strontium cadmium bismuth fluoride (SrCdBiF) (P4/nmm), uniaxial strain ε = +2% along [110]
functional: DFT (r2SCAN)
lowest optical phonon at the zone centre (negative if imaginary): 40.17 cm⁻¹

Ca2Al2Se5 (P-3m1)
functional: r2SCAN+D3(BJ)
computed band gap: 1.4 eV

yttrium lutetium nickel antimonide (YLu₃Ni₄Sb₄) (P4̄3m)
functional: SCAN+rVV10
remark: doubtful: it includes the strain energy of another functional's geometry
formation energy: -1.0 eV per atom

Ag₃Bi intermetallic (Pmmn), lattice fixed to that of Ag₃Sb
functional: DFT-PBEsol
remark: without LO-TO splitting
highest zone-center phonon: 154 cm⁻¹

Sc2TeSe3 (P-4m2), on the lattice of Y2TeSe3
functional: DFT-PBEsol
mean distance to the nearest neighbour: 2.840 Å
mean distance from the Sc site to its 9 nearest neighbours: 3.054 Å

potassium thallium vanadium selenide (K₂TlVSe₄) (I4̄2m), at 0.5 gigapascals
functional: RS-DDH
computed smallest direct gap: 2.406 eV

Ba₂FeTaO₆ (barium iron tantalate) (Fm3̄m)
functional: hybrid DFT (HSE06)
remark: not the ground state
volume: 13 Å³ per atom

barium cadmium fluoride (BaCdF₄) (Cmc2₁), lattice fixed to that of BaMgF₄
functional: DFT (r2SCAN)
lowest optical phonon at the zone centre (negative if imaginary): 41.91 cm⁻¹
mean electronic relative permittivity: 2.549
long-wavelength refractive index (mean over directions): 1.597

sodium silver zirconium sulfide (NaAg₃ZrS₄) (P4̄3m)
functional: DFT (r2SCAN)
remark: without LO-TO splitting
highest zone-center phonon: 364 cm⁻¹

LaIr2B2C (I4/mmm)
functional: PET-MAD-S 1.6 (machine-learned potential)
formation energy: -0.7 eV per atom

Si5C (I-4m2), on the lattice of Ge5C
functional: DFT (r2SCAN)
density of states within about 0.2 eV of the Fermi level: 0.020 states/eV per atom

AuZn (P4/nmm)
functional: optB88-vdW
density of states within about 0.4 eV of the Fermi level: 0.331 states/eV per atom

TiTaMo₄ intermetallic (Cmmm)
functional: r2SCAN+SOC
volume: 16 Å³ per atom

Pt2CoIn (P4/mmm)
functional: DFT (r2SCAN)
formation energy: -0.3 eV per atom

ScPtAl intermetallic (P6̄2m)
functional: PET-MAD-S 1.6 (machine-learned potential)
elastic constant C44: 75.65 GPa
Poisson's ratio (Hill average): 0.380
longitudinal speed of sound in a polycrystal: 4.225 km/s
transverse speed of sound in a polycrystal: 1.860 km/s
elastic Debye temperature: 240.7 K

tetragonal yttrium disilicide, (110) biaxial strain, ε = +1.5%
functional: DFT-PBEsol
lowest optical phonon at the zone centre (negative if imaginary): 98.27 cm⁻¹

calcium zinc oxide (CaZn₂O₃) (P6₃mc)
functional: DD-r2SCANH
computed band gap: 4.0 eV

silver zinc indium oxide (AgZn₃InO₅) (P1)
functional: hybrid DFT (HSE06)
computed smallest direct gap: 1.428 eV

MnGa intermetallic (Cmcm)
functional: DFT (r2SCAN)
magnetic moment: 1.7 μB per atom

iron cobalt nickel nitride (FeCo₂NiN) (P4/mmm)
functional: DFT-PBEsol
remark: without LO-TO splitting
highest zone-center phonon: 679 cm⁻¹

CaIn₂O₄ (calcium indium oxide) (Fd3̄m), lattice fixed to that of CaY₂O₄
functional: hybrid DFT (HSE06)
computed smallest direct gap: 2.988 eV
experiment: unstrained CaIn2O4 (orthorhombic, Pnma): band gap 3.88 eV (powder, diffuse reflectance)

VPt₃ intermetallic (Pm3̄m)
functional: PBEsol+DMFT
largest lasting moment of a d shell in the paramagnet: 1.352 μB
largest instantaneous moment of a d shell: 2.217 μB
mass enhancement of the quasiparticles: 2.082

Mg₂GeO₄ (magnesium orthogermanate) (Fd3̄m)
functional: hybrid DFT (HSE06)
computed band gap: 5.2 eV
experiment: Mg2GeO4 (spinel, Fd-3m): optical gap 5.1 eV (film, spectroscopic ellipsometry)

calcium tantalum oxide (CaTaO₃) (P4/mbm)
functional: DFT (LDA)
elastic constant C33: 500.4 GPa
elastic constant C44: 52.91 GPa
highest zone-centre vibration of the computed cell: 727.4 cm⁻¹
Poisson's ratio (Hill average): 0.312
longitudinal speed of sound in a polycrystal: 6.374 km/s
transverse speed of sound in a polycrystal: 3.329 km/s

titanium platinum selenide (TiPt₂Se₆) (P3̄m1), at 8 gigapascals
functional: rVV10
computed band gap: 0.0 eV

PbCdSe2 (R-3m), +2% uniaxial strain along [0001]
functional: DFT (r2SCAN)
lowest optical phonon at the zone centre (negative if imaginary): 49.87 cm⁻¹

Nb₃Ru₄Al intermetallic (I4/mmm)
functional: r2SCAN+SOC
density of states within about 0.2 eV of the Fermi level: 0.698 states/eV per atom

Zr₃V₂Zn intermetallic (P4/mmm), lattice fixed to that of Zr₃Ti₂Zn
functional: PET-OMAD-S (machine-learned potential)
remark: without LO-TO splitting
highest zone-center phonon: 226 cm⁻¹

Ga₃AlP₂Sb₂ (P3m1)
functional: DFT (r2SCAN)
formation energy: -0.3 eV per atom

CaZn₇S₅Se₃ (P3m1)
functional: DFT (r2SCAN)
electron effective mass: 0.20 electron masses

CsPbO₆I (P312), at 10 gigapascals
functional: DFT-PBEsol
static dielectric constant: 9

Ge₃Pb₃C₂ (Cm)
functional: PET-OMat-S (machine-learned potential)
formation energy: 0.7 eV per atom